First-principles data

compound, space group, system, functional, remark, ω_max(Γ) [cm⁻¹], experiment
V2NbC2, C2/c, -, PET-OMat-S (machine-learned potential), without LO-TO splitting, 710, -
Ag2CdSnS3Se, Cm, -, HISS, without LO-TO splitting, 354, -
BaZn3In, I4mm, -, SevenNet-l3i5 (machine-learned potential), without LO-TO splitting, 130, -
ZnGa2S2Te2, C2, -, GGA-PBEsol, without LO-TO splitting, 319, -
LaZr3Al8, P3m1, -, PET-OMat-S (machine-learned potential), without LO-TO splitting, 434, -
Ti4AgAl3, Pmmm, -, GGA-PBEsol, without LO-TO splitting, 319, -
Cu3Sn, P63/mmc, +3% (11-20) biaxial strain, r2SCAN meta-GGA, without LO-TO splitting, 208, -
Cd2Zn3S2Te3, R3m, at 0.5 GPa, r2SCAN meta-GGA, without LO-TO splitting, 316, -
Na2HgSiSe4, I-42m, -, r2SCAN meta-GGA, without LO-TO splitting, 400, -
GaAl2As3, Immm, -, r2SCAN meta-GGA, without LO-TO splitting, 238, -
MoFe3Si2, P4/mmm, -0.8% uniaxial strain along [001], GGA-PBEsol, without LO-TO splitting, 459, -
Mo4S7Se, Cm, -, rVV10, without LO-TO splitting, 441, -
LaPdMnGe2, I-4m2, at 20 GPa, r2SCAN meta-GGA, doubtful; without LO-TO splitting, 289, -
cinnabar cadmium telluride, P3121, -, GGA-PBEsol, without LO-TO splitting, 170, CdTe (F-43m): highest zone-centre phonon 141 cm⁻¹ (Raman scattering)
CuBiOTe, P4/nmm, uniaxial strain ε = +0.75% along [100], PET-MAD-S 1.6 (machine-learned potential), without LO-TO splitting, 380, -
In2Al2PAs3, Cm, -, GGA-PBEsol, without LO-TO splitting, 367, -